Computed values

compound & symmetry & method & remark & calculated band gap E$_g$ [eV] & measured \\
\hline
Tl$_2$GeO$_3$ & #19 & HSE06 & - & 2.35 & - \\
Ca$_2$Sb$_2$O$_7$ & #227 & r2SCAN+U & - & 0.56 & Ca2Sb2O7 (Imma): band gap = 4.02 eV \\
RhPtTe$_3$ & #186 & HSE06 & - & 0.00 & - \\
full-Heusler TiRu$_2$Si & - & HSE06 & - & 0.73 & band gap = 0.24 eV (polycrystal) \\
GdSr$_3$B$_3$N$_6$ & #166 & HSE06 & - & 3.29 & - \\
PrRbF$_4$ & #62 & HSE06 & 4f levels left out & 9.23 & - \\
VSbO5 & Cc & r2SCAN+U & - & 2.24 & - \\
La$_2$CsSbTe$_2$ & #164 & HSE06 & - & 1.06 & - \\
ZnCd$_3$Te$_2$Se$_2$ & #31 & HSE06 & - & 1.50 & - \\
Al$_8$Li$_3$FrSb$_4$Te$_8$ & #119 & r2SCAN+D4 & - & 1.47 & - \\
MgZn4Se5 & Pmn21 & HSE06 & - & 2.41 & - \\
IrPd$_2$Te$_3$ & #62 & r2SCAN & - & 0.00 & - \\